Simulation summary

Stillinger-Weber (force field) predicts that rhombohedral ordered Cd0.5Hg0.5Te (#160) has a volume of 33.8 Å³ per atom.
PET-OMAD-S (machine-learned potential) predicts that cubic Mo6SnAs (#200) has a lowest optical phonon at the zone centre (negative if imaginary) of 115.8 cm⁻¹.
DFT (PBEsol) gives hexagonal W3AlC2 (#194) an elastic constant C33 of 399.7 GPa and an elastic constant C44 of 108.2 GPa.
DFT (PBE) gives a freestanding sheet of LuLaTe6 (biaxially strained in plane by -1.5%) a computed band gap of 0.00 eV.
DFT (PBE) gives monoclinic Ga2Al2P3As (#8) a formation energy of -0.48 eV per atom.
rigid-ion Morse (force field) gives SnSiO4 (Cmmm) a volume of 10.1 Å³ per atom.
r2SCAN meta-GGA predicts that SnGe2Si5 (P3m1) (-0.8% biaxial strain in the (0001) plane) has a volume of 22.0 Å³ per atom.
r2SCAN meta-GGA predicts that rhombohedral ordered PdSe0.75S1.25 (#146) ((0001) in-plane biaxial strain of -1.6%) has a lattice constant a of 8.438 Å, a lattice constant c of 10.61 Å, a density of 6.269 g/cm³, a mean distance to the nearest neighbour of 2.273 Å, a shortest distance from Se to its first shell of neighbours of 2.204 Å and a longest distance from Se to its first shell of neighbours of 2.204 Å.
r2SCAN meta-GGA predicts that HfSnS4 (Cmmm) (-1.6% biaxial strain in the (001) plane) has a density of states within about 0.2 eV of the Fermi level of 0.044 states/eV per atom, an energy relative to the unstrained cell of 5.001 meV/atom and a mean in-plane stress, positive in tension of -2.150 GPa.
DFT (PBE) predicts that cubic PtMn3 (#221) (remark: not the ground state) has a density of 12.33 g/cm³, a mean distance to the nearest neighbour of 2.578 Å, a lattice constant a of 3.646 Å and a mean distance from the Mn site to its 12 nearest neighbours of 2.578 Å. When it is measured, a = 3.834 Å (γ', ordered Cu3Au type).
MACE-MPA-0 (machine-learned potential) predicts that orthorhombic AlB5N4P2 (#38) (remark: doubtful: it includes the strain energy of another functional's geometry) has a formation energy of -0.23 eV per atom.
DFT (PBEsol) predicts that trigonal ScGaAl2N4 (#156) has an elastic Debye temperature of 631.1 K.
PET-OMat-S (machine-learned potential) predicts that tetragonal ordered CdS0.5Se0.5 (#123) has a volume of 22.3 Å³ per atom.
DFT (PBEsol) predicts that tetragonal perovskite PbTiO3 ((001) in-plane biaxial strain of +2%) (remark: doubtful) has a lowest optical phonon at the zone centre (negative if imaginary) of 25.09 cm⁻¹.
PBE+D4 gives CdHgS2 (P-4m2) (remark: doubtful: the gap is so narrow that the bands may be inverted) an electron effective mass of 0.04 electron masses.
DFT (PBE) gives cubic ordered Sc0.75In0.25N (#221) an electron effective mass of 0.31 electron masses.
PW91 gives tetragonal SrV2C2 (#99) (magnetic ordering: ferromagnetic) a density of states within about 0.4 eV of the Fermi level of 0.719 states/eV per atom, a spin polarisation near the Fermi level of -1.60 % and a largest spin moment on one atom of 0.126 μB.
r2SCAN meta-GGA gives tetragonal ordered Pt3Ga0.5Al0.5 (#123) (at p = 1.5 GPa) a density of states within about 0.2 eV of the Fermi level of 0.617 states/eV per atom.
HSE06 hybrid DFT gives monoclinic Sc5AlN6 (#12) a computed smallest direct gap of 1.498 eV.
DFT (PBE) predicts that hexagonal Ni2In (#194) (remark: doubtful) has a density of states within about 0.2 eV of the Fermi level of 0.664 states/eV per atom.
PET-OMat-S+D3(BJ) (machine-learned potential) gives tetragonal CdSnO2 (#129) (at p = 1.5 GPa) a volume of 15.5 Å³ per atom.
PW91 predicts that quartz (SiO2) (#154) has a volume of 13.5 Å³ per atom. Measurements on it find a volume of 12.56 Å³/atom (diffraction).
DFT (PBE) gives trigonal NiPt (#156) a density of states within about 0.2 eV of the Fermi level of 1.536 states/eV per atom, a spin polarisation near the Fermi level of -63.32 % and a largest spin moment on one atom of 0.821 μB. Experiment gives Ni0.5Pt0.5 (alloy, Fm-3m) an ordered moment of 0.28 μB (for Ni, magnetic diffuse neutron scattering).
r2SCAN meta-GGA predicts that rhombohedral BaSr4Mn5O15 (#166) has a magnetic moment of 0.63 μB per atom.